{"formula": "TaAgPtZn", "sg": "I-4m2", "case": "on the lattice of TaRhPtZn", "xc": "PET-OMat-S (machine-learned potential)", "remark": "without LO-TO splitting", "top zone-centre optical mode [cm⁻¹]": 206}
{"formula": "Rb4H4TeS3", "sg": "P1", "case": "on the lattice of K4H4TeS3", "xc": "HSE", "computed smallest direct gap [eV]": 2.206}
{"formula": "SrFeRhP2", "sg": "I-4m2, tetragonal", "xc": "optB88-vdW", "remark": "without LO-TO splitting", "top zone-centre optical mode [cm⁻¹]": 377}
{"formula": "TiMnTe4", "sg": "P-3m1, trigonal", "case": "at a pressure of 1 GPa", "xc": "HISS", "maximum site-projected spin moment [μB]": 4.094}
{"formula": "SrCO3", "sg": "R3m", "case": "+1.5% uniaxial strain along [0001], other dimensions held", "xc": "SCAN", "computed band gap [eV]": 5.02}
{"formula": "ordered Mg0.5Zn0.5S", "sg": "P3m1, trigonal", "case": "+2.4% (0001) biaxial strain", "xc": "HSE", "computed band gap [eV]": 3.42}
{"formula": "IrRuO4", "sg": "P-421m", "case": "2 + 2 superlattice", "xc": "GGA-PBEsol", "phonon-limited basal-plane resistivity at 300 K [μΩ cm]": 11.69, "phonon resistivity ρ_ph parallel to c at T = 300 K [μΩ cm]": 24.32, "λ_e-ph": 0.220, "electronic MFP λ_e (T = 300 K) [nm]": 11.44}
{"formula": "Mg3STe2", "sg": "P-3m1, trigonal", "case": "+2% (10-10) biaxial strain", "xc": "r²SCAN", "strain energy E_s [meV/atom]": 6.455, "mean in-plane stress σ_∥ (positive = tensile) [GPa]": 2.146}
{"formula": "ordered In0.75Ga0.25Te0.5Se0.25S0.25", "sg": "Cm, monoclinic", "xc": "r2SCAN+D3(BJ)", "lowest optical phonon frequency at Γ (imaginary shown as negative) [cm⁻¹]": 39.11}
{"formula": "Sr5EuMg2Ag4", "sg": "I4/mmm, tetragonal", "xc": "HISS", "volume per atom [A^3/atom]": 33.2}
{"formula": "Cs2KCl3", "sg": "P-3m1, trigonal", "xc": "HSE", "computed band gap [eV]": 6.16}
{"formula": "Mg4RhCu", "sg": "I422, tetragonal", "xc": "OFR2", "remark": "doubtful: it includes the strain energy of another functional's geometry", "formation energy per atom [eV per atom]": -0.25}
{"formula": "VGe", "sg": "Cm, monoclinic", "case": "at a pressure of 3 GPa", "xc": "GGA-PBEsol", "volume per atom [A^3/atom]": 14.7}
{"formula": "CsSnF2Br", "sg": "Cm, monoclinic", "case": "+0.75% axial strain in the [010] direction", "xc": "PBEsol+D3(BJ)", "computed smallest direct gap [eV]": 3.271}
{"formula": "MgAl2SiO6", "sg": "R-3", "xc": "r²SCAN", "hole conductivity effective mass (directional harmonic mean) [m_0]": 1.965}
{"formula": "La2Au3Si", "sg": "Pmm2, orthorhombic", "xc": "r²SCAN", "formation energy per atom [eV per atom]": -0.89}
{"formula": "RaBaSe2", "sg": "R-3m, rhombohedral", "xc": "AK13", "⟨ε_∞⟩": 4.147, "orientationally averaged refractive index in the long-wavelength limit": 2.036, "signed birefringence (n_ε − n_ω)": 0.001}
{"formula": "Li2AgAl3Te6", "sg": "P31m, trigonal", "xc": "LC-ωPBE", "computed band gap [eV]": 5.43}
{"formula": "InMnSn", "sg": "P4/nmm, tetragonal", "xc": "GGA-PBEsol", "volume per atom [A^3/atom]": 20.1}
{"formula": "CaMgAgY", "sg": "F-43m, cubic", "case": "uniaxial [110] strain of +3.6%, laterally clamped", "xc": "r²SCAN", "remark": "without LO-TO splitting", "top zone-centre optical mode [cm⁻¹]": 226}
{"formula": "Li2CdBr4", "sg": "P-42m", "xc": "GGA-PBEsol", "formation energy per atom [eV per atom]": -1.35}
{"formula": "ordered Mg0.5Zn0.5Te", "sg": "P-4m2, tetragonal", "case": "-2.4% axial strain in the [001] direction", "xc": "PET-MAD-S 1.6 (machine-learned potential)", "strain energy E_s [meV/atom]": 1.681, "axial stress under uniaxial loading (tensile positive) [GPa]": -0.688}
{"formula": "MgAl2Se3S", "sg": "Cm, monoclinic", "xc": "r²SCAN", "frequency of the highest optical mode at Γ in the computed cell [cm⁻¹]": 442.6, "energy of mixing ΔE_mix (reference states: MgAl2Se4 and MgAl2S4, both in space group P-42m) [meV/atom]": 4.304}
{"formula": "Zn5Sn3Se8", "sg": "R-3m", "xc": "HSE", "computed band gap [eV]": 0.00}
{"formula": "GaAl2As2Bi", "sg": "I-4m2", "xc": "PET-MAD-S 1.6 (machine-learned potential)", "remark": "without LO-TO splitting", "top zone-centre optical mode [cm⁻¹]": 345}
{"formula": "Rb2PbZnF6", "sg": "Fm-3m, cubic", "xc": "PET-MAD-S 1.6+D3(BJ) (machine-learned potential)", "formation energy per atom [eV per atom]": -2.79}
{"formula": "Ca2AuCu", "sg": "Amm2, orthorhombic", "xc": "HSE", "remark": "doubtful: it includes the strain energy of another functional's geometry", "formation energy per atom [eV per atom]": -0.45}
{"formula": "Ag2CdSnSeSTe2", "sg": "Cm", "xc": "GGA-PBEsol", "formation energy per atom [eV per atom]": -0.22}
{"formula": "BaZn2O3", "sg": "Immm, orthorhombic", "xc": "HSE", "crystal density [g/cm³]": 6.547, "average distance from each atom to its closest neighbor [Å]": 2.141, "a-axis length [Å]": 3.518, "b lattice parameter [Å]": 4.328, "c lattice constant [Å]": 10.53, "average distance from the Ba site to its 8 nearest neighbors [Å]": 2.817}
{"formula": "FrRbAg2Te2", "sg": "P-3m1, trigonal", "case": "[11-20]–[1-100] shear strain: +2.25%", "xc": "HSE", "lowest optical phonon frequency at Γ (imaginary shown as negative) [cm⁻¹]": 32.49}
{"formula": "SrAuSi", "sg": "Pmma, orthorhombic", "xc": "PET-OMAD-S (machine-learned potential)", "formation energy per atom [eV per atom]": -0.60}
{"formula": "scheelite LuVO4", "xc": "GGA-PBEsol", "remark": "without LO-TO splitting", "top zone-centre optical mode [cm⁻¹]": 827, "experimental value": "highest zone-centre phonon 830 cm⁻¹ (Raman)"}